[DFT-LDA] KSrZrNbO6 in F-43m: atomic volume = 13.3 Å³/atom
[GGA-PBE] Ga2Al5P2As5 in R3m, uniaxial strain ∥ [1-100]: -4.5%: atomic volume = 22.3 Å³/atom
[DFT-LDA] TiMoTe4 in P2_1/m, -3% biaxial strain parallel to (001): atomic volume = 24.3 Å³/atom
[MACE-MPA-0+D3(BJ) (machine-learned potential)] CaSrZr2O6 in P4/mmm: atomic volume = 14.4 Å³/atom
[GGA-PBEsol] fluorite-type PtSn2 in Fm-3m: atomic volume = 22.3 Å³/atom; vs lab value: volume = 22.25 Å³/atom (diffraction)
[PET-OMat-S (machine-learned potential)] CoPd in P4/mmm: atomic volume = 13.3 Å³/atom
[GGA-PBE] Dy2FeCo2Ga9 in Cmcm: atomic volume = 15.9 Å³/atom
[GGA-PBEsol] CSi7 in Amm2: atomic volume = 17.3 Å³/atom
[Tersoff (force field)] GeSi15 in Amm2: atomic volume = 20.2 Å³/atom
[PET-OMAD-S (machine-learned potential)] GeSiO4 in P6_3: atomic volume = 16.6 Å³/atom
[SevenNet-l3i5+D3(BJ) (machine-learned potential)] SiGeP2O in P21, +0.5% biaxial strain in the (010) plane: atomic volume = 16.7 Å³/atom
[GGA-PBE] Zn2SnSiO6 in R3, +2% biaxial strain parallel to (0001): atomic volume = 11.0 Å³/atom
[rev-vdW-DF2] Pd2Se3S in P2_1: atomic volume = 20.9 Å³/atom
[PET-MAD-S 1.6 (machine-learned potential)] Ta2Nb3VN6 in P3m1: atomic volume = 10.5 Å³/atom
[revPBE+D3] Sr2CaO3 in P-3m1: atomic volume = 16.2 Å³/atom
[PET-OMat-S (machine-learned potential)] Ga4PAs3 in P3m1: atomic volume = 23.0 Å³/atom
[MACE-MPA-0 (machine-learned potential)] Cu4Mn4PAs3 in Amm2, -2% biaxial strain parallel to (001) (remark: not the ground state): atomic volume = 13.7 Å³/atom
[GGA-PBE] B20 FeSi, uniaxial strain ∥ [001]: +2.4%: atomic volume = 11.1 Å³/atom
[rVV10] CaCdO2 in P4/mmm: atomic volume = 13.8 Å³/atom
[PET-OMat-S (machine-learned potential)] HfTi3Si8 in Amm2, -2% biaxial strain parallel to (100): atomic volume = 14.5 Å³/atom
[GGA-PBEsol] BaPd2PAs in P4mm: atomic volume = 20.7 Å³/atom
[GGA-PBEsol] AgMnF4 in P-43m: atomic volume = 17.4 Å³/atom
[PBE+D3(BJ)] Hf3ZrSe8 in P2/m, -0.75% biaxial strain parallel to (100): atomic volume = 24.0 Å³/atom
[SevenNet-l3i5 (machine-learned potential)] BaMgAs in I4/mmm: atomic volume = 33.4 Å³/atom